DFT results

Ge1 O6 Ti2 (space group P42/mnm, no. 136) | DFT (r2SCAN) | pressure derivative of the band gap 4.8 meV/GPa | calculated ∂E_g/∂(ln V) -1.13 eV | calculated derivative of the smallest direct gap with respect to ln V -1.13 eV | B 235 GPa
C6H10NNaO9S (space group P-1, no. 2) | r2SCAN+rVV10 | pressure derivative of the band gap -32.0 meV/GPa | calculated ∂E_g/∂(ln V) 0.72 eV | calculated derivative of the smallest direct gap with respect to ln V 0.92 eV | B 22.6 GPa
Cs2CaF4 (space group I4/mmm) | DFT (r2SCAN) | pressure derivative of the band gap 130 meV/GPa | calculated ∂E_g/∂(ln V) -4.90 eV | calculated derivative of the smallest direct gap with respect to ln V -5.17 eV | B 37.8 GPa
rutile titanium dioxide (space group P42/mnm, no. 136) | DFT (r2SCAN) | pressure derivative of the band gap 4.3 meV/GPa | calculated ∂E_g/∂(ln V) -0.99 eV | calculated derivative of the smallest direct gap with respect to ln V -0.99 eV | B 230 GPa [experiment: pressure slope of the gap 11.9 meV/GPa (rutile, 298 K, indirect edge, wavelength-modulated absorption), bulk modulus 213.6 GPa (rutile, single crystal, 298 K, isothermal, ultrasonic)]
β-HfB2O5 | DFT (r2SCAN) | pressure derivative of the band gap 6.7 meV/GPa | calculated ∂E_g/∂(ln V) -1.60 eV | calculated derivative of the smallest direct gap with respect to ln V -2.01 eV | B 237 GPa [experiment: bulk modulus 223 GPa (single crystal, synchrotron single-crystal X-ray diffraction in a diamond anvil cell)]
P2 Pb2 Ra1 (space group R-3m, no. 166) | r2SCAN+rVV10 | pressure derivative of the band gap 24.5 meV/GPa | calculated ∂E_g/∂(ln V) -0.88 eV | calculated derivative of the smallest direct gap with respect to ln V -0.88 eV | B 35.9 GPa
Ag1 Rb1 S3 Th1 (space group Cmcm, no. 63) | r2SCAN+rVV10 | pressure derivative of the band gap -23.6 meV/GPa | calculated ∂E_g/∂(ln V) 0.74 eV | calculated derivative of the smallest direct gap with respect to ln V 0.48 eV | B 31.4 GPa
Sc2Ni2BiSb (space group Pm) | DFT (r2SCAN) | pressure derivative of the band gap 3.2 meV/GPa | calculated ∂E_g/∂(ln V) -0.34 eV | calculated derivative of the smallest direct gap with respect to ln V -0.34 eV | B 106 GPa
antimony trichloride difluoride (SbCl3F2) (space group I-4, no. 82) | r2SCAN+rVV10 | pressure derivative of the band gap -57.5 meV/GPa | calculated ∂E_g/∂(ln V) 0.64 eV | calculated derivative of the smallest direct gap with respect to ln V 0.46 eV | B 11.1 GPa
6R-lead(II) iodide (space group R-3m, no. 166) | r2SCAN+rVV10 | pressure derivative of the band gap -147 meV/GPa | calculated ∂E_g/∂(ln V) 2.05 eV | calculated derivative of the smallest direct gap with respect to ln V 2.05 eV | B 14.0 GPa [experiment: PbI2 (CdI2 type, P-3m1): bulk modulus 15.44 GPa (298 K, adiabatic, Hill average of single-crystal elastic constants, Brillouin scattering); PbI2 (phase not stated): pressure slope of the gap -165 meV/GPa (80 K, shift of n = 1 exciton peak)]
CoSi(BO3)2 (space group R-3) | r2SCAN+U | pressure derivative of the band gap -2.3 meV/GPa | calculated ∂E_g/∂(ln V) 0.43 eV | calculated derivative of the smallest direct gap with respect to ln V 0.27 eV | logarithmic volume derivative of the magnetic moment -0.01 | B 188 GPa
Al1 F6 Sc1 (space group R-3, no. 148) | DFT (r2SCAN) | pressure derivative of the band gap 187 meV/GPa | calculated ∂E_g/∂(ln V) -3.05 eV | calculated derivative of the smallest direct gap with respect to ln V -3.11 eV | B 16.3 GPa